Simulation summary

1. ZrMoS4 in P-6m2: PBEsol (remark: doubtful) electronic density of states near the Fermi level (within about 0.2 eV) 0.168 states/eV per atom
2. SrAl2HfO6 in Imm2: r2SCAN (remark: doubtful) reciprocal of the direction-averaged inverse hole effective mass 1.262 m₀
3. ZnCdIn4Se8 in C2: HSE06@PBE theoretical direct gap E_g,dir 1.746 eV
4. fluorite-type LaH2 in Fm-3m, ε_[001] = +0.75%, uniaxial: PBE lowest optical-branch frequency at the BZ center (negative for an imaginary mode) 783.4 cm^-1
5. Hf3S5Se, sheet: SCAN CBM depth below vacuum 5.10 eV
6. Cu2CoSnS4 in Fmm2: PBEsol maximum spin magnetic moment on a single atom 1.806 μB
7. HgZnSTe in Pmm2, (001)-plane biaxial strain: +0.8%: Stillinger-Weber (force field) strain energy E_s 0.744 meV per atom, average in-plane stress (tensile positive) 0.575 GPa
8. Na4HgSb2 in R-3m: PET-OMat-S (machine-learned potential) C44 2.98 GPa, Hill-averaged Poisson ratio 0.295, polycrystalline longitudinal sound velocity 2.697 km s⁻¹, v_t (polycrystal) 1.455 km s⁻¹, θ_D^el 148.4 K
9. YSbTeSe in R3m: PBEsol electronic density of states near the Fermi level (within about 0.2 eV) 0.489 states/eV per atom, ⟨v_F⟩ 4.387 10⁵ m/s
10. Ga2Al2Sb3P in P3m1, +3% biaxial (0001) strain at constant perpendicular cell length: PET-OMat-S (machine-learned potential) strain energy E_s 18.65 meV per atom, average in-plane stress (tensile positive) 3.347 GPa
11. YTaO4 in P-4m2: PW91 theoretical bandgap 2.39 eV; vs lab value: YTaO4 (phase not stated): optical gap = 5.0 eV (luminescence excitation spectrum)
12. C14 Laves phase TiFe2 in P63/mmc, +3% uniaxial strain along [11-20]: PBEsol theoretical bandgap 0.00 eV
13. wurtzite MgTe, (0001)-plane biaxial strain: +2.4%: PBEsol average volume per atom 34.2 A^3/atom; vs lab value: unstrained MgTe (P63mc): volume = 33.00 Å³/atom (diffraction)
14. Sn4S7Se in R3m, ε = +1.5% along [1-100], all other strain components zero: PBE mean nearest-neighbour distance 2.615 Å, shortest center-to-vertex distance in the Sn coordination polyhedron 2.599 Å, d_max from Sn to its first coordination shell 2.738 Å
15. AgInPBr in P2/m, at 1.5 GPa: r2SCAN electronic density of states near the Fermi level (within about 0.4 eV) 0.229 states/eV per atom
16. AsTaO4 in Cmmm, input structure: Cmmm, No. 65: GW (G₀W₀@PBE) theoretical direct gap E_g,dir 2.123 eV
17. Ge in P4_32_12: HSEsol (remark: doubtful: the step to a band edge, which was taken from another method's bands, may not hold here) theoretical bandgap 0.71 eV
18. alpha-cristobalite SiO2 in P41212: RPBE (remark: doubtful: it includes the strain energy of another functional's geometry) E_form -2.70 eV/atom; vs lab value: formation enthalpy = -908.3 kJ/mol (298 K)
19. Ta5NbN6 in R3, at p = 12 GPa: PBEsol average volume per atom 12.3 A^3/atom
20. H4NF-I, shear strain of +2.25% between the [1-100] and [0001] directions: PBE mean nearest-neighbour distance 1.153 Å, shortest center-to-vertex distance in the F coordination polyhedron 1.660 Å, d_max from F to its first coordination shell 1.672 Å
21. Hf2Zr2SnS10 in P-3m1, (0001)-plane biaxial strain: +0.75%: PBE+D3(BJ) reciprocal of the direction-averaged inverse hole effective mass 0.674 m₀, strain energy E_s 1.080 meV per atom, average in-plane stress (tensile positive) 1.208 GPa
22. Sr2CuB2O6 in R-3m, at p = 12 GPa: PBE magnetization M 0.09 μ_B/atom
23. Sc6GaTe2 in P-62m: PBEsol bulk modulus B_0 77 GPa
24. HgCd3S3Te in Cm: PBE+D3 E_form -0.54 eV/atom
25. wurtzite HgS, wurtzite-type initial configuration: PBEsol G_H 15.68 GPa, Hill Young's modulus E_H 43.24 GPa, C11 82.43 GPa, C12 52.68 GPa, C13 43.58 GPa, C33 92.39 GPa
26. Si2CGe in P3m1, -3% biaxial strain in the (0001) plane: PBEsol electronic density of states near the Fermi level (within about 0.4 eV) 0.274 states/eV per atom
27. GaAl2N2As in I-4m2: rev-vdW-DF2 electronic density of states near the Fermi level (within about 0.2 eV) 0.141 states/eV per atom
28. GeS in P63mc: TPSS (remark: doubtful: it includes the strain energy of another functional's geometry) total-energy difference E − E_Cmcm 165.0 meV per atom
29. cubic WO3: r2SCAN bulk modulus B_0 255 GPa; vs lab value: WO3 (P21/c): bulk modulus = 27 GPa
30. Hf3ZrSi4S4 in I4mm, (100)-plane biaxial strain: +1.6%: PBE average volume per atom 17.3 A^3/atom
31. cubic LaAlO3: PBEsol electron effective mass 0.52 m₀
32. Hg2ZnTe3 in C2, ε_[001] = +1%, uniaxial: PBE0@PBE theoretical direct gap E_g,dir 1.766 eV